LDA gives MnCoSb₂As₂ (Pm, No. 6) (external pressure of 8 GPa) a total magnetic moment per atom of 0.11 μB/atom.
GGA-PBE gives NiFe (R3̄m, No. 166) (+0.8% (0001) biaxial strain) a total magnetic moment per atom of 1.63 μB/atom. Experimentally, unstrained NiFe (alloy, Fm-3m) has a saturation moment per atom of 1.64 μB (magnetic induction).
optB88-vdW predicts that TiSe₂ (P3̄m1, No. 164) (same cell size and shape as SnSe₂) has a lowest zone-center optical phonon frequency (negative if imaginary) of -82.91 cm⁻¹.
GGA-PBEsol gives Na3BiO4 (Cmmm) (-1.6% biaxial strain in the (001) plane) a lowest zone-center optical phonon frequency (negative if imaginary) of 66.19 cm⁻¹.
SevenNet-0 (machine-learned potential) gives NiAuPd₂In₂ (P3m1, No. 156) a lowest zone-center optical phonon frequency (negative if imaginary) of 51.26 cm⁻¹.
PET-OMAD-S+D3(BJ) (machine-learned potential) predicts that ScB₇N₈ (Cm, No. 8) has a mean atomic volume of 9.2 A^3/atom.
optB88-vdW predicts that YSc2In2N5 (Imm2) (+1% biaxial strain in the (001) plane) has a me* of 0.28 m0.
GGA-PBEsol predicts that Ni2AuAg (C2/m) (no spin) has a density of states within about 0.4 eV of the Fermi energy of 1.123 states/eV per atom and a ΔE relative to the ferromagnetic (FM) start of 5.14 meV per Ni atom.